First-principles data

| Compound | Space group | Case | Theory | Remark | Result | lab value |
|---|---|---|---|---|---|---|
| CsCu2I3 | No. 63 | - | HSE06 | - | calculated minimum direct band gap 3.603 eV | - |
| MnBi | No. 194 | - | AM05 | - | volume 21.9 A^3/atom | volume 24.50 Å³/atom (diffraction) |
| BaSrOS | No. 160 | - | SevenNet-l3i5+D3(BJ) (machine-learned potential) | - | bulk modulus B0 57 GPa | - |
| MgZn5O6 | No. 146 | (0001)-plane biaxial strain: -2% | PBE | - | electron effective mass m* 0.20 m_0 | - |
| ZnPtO3 | No. 63 | at p = 4 GPa | PBE | doubtful | hole effective mass mh* harmonically averaged over directions 1.455 m_0 | - |
| Al2AsSb | No. 8 | Cm-ordered, unlike-pair fraction 50% | HSE06@PBE | - | calculated band-gap energy 1.06 eV | - |
| SrMgSi | P4/nmm | - | PET-OMAD-S (machine-learned potential) | - | C44 30.98 GPa; Poisson's ratio νH in the Hill approximation 0.196; longitudinal sound velocity vl (polycrystalline) 5.264 km/s; shear sound speed (polycrystalline) 3.238 km/s; Debye temperature ΘD from the average sound velocity 363.4 K | - |
| vacancy-ordered double perovskite Cs2SnCl6 | No. 225 | (001)-plane biaxial strain: +1.2% | PBEsol | - | volume 31.3 A^3/atom | unstrained Cs2SnCl6 (Fm-3m): volume 30.78 Å³/atom (diffraction) |